DFT results

Na3In(PO4)2 (C2/m, No. 12) by HSE06 => calculated minimum direct band gap 5.67 eV
fluorite CdF2 (Fm-3m) by r2SCAN0 => calculated minimum direct band gap 7.06 eV, density 6.49 g cm⁻³, ΔE vs. competing phases -903 meV/atom; vs expt.: smallest direct gap 8.7 eV, density 6.33 g/cm³ (298 K)
Ra2BaPoO6 (C2/m, No. 12) by HSE06 => calculated minimum direct band gap 3.69 eV, density 8.03 g cm⁻³
Cs2UO2Br4 (P21/c) by HSE06 => calculated minimum direct band gap 3.45 eV
Dion–Jacobson RbSr2Nb3O10 by HSE06 => calculated minimum direct band gap 3.35 eV
lacroixite (NaAl(PO4)F) by HSE06 => calculated minimum direct band gap 7.75 eV
Cu2ZnSnS4 (I-42m) by HSE06 => calculated minimum direct band gap 1.16 eV
FeMoCl6 (P-31c, No. 163) by r2SCAN+U+rVV10 => calculated minimum direct band gap 1.80 eV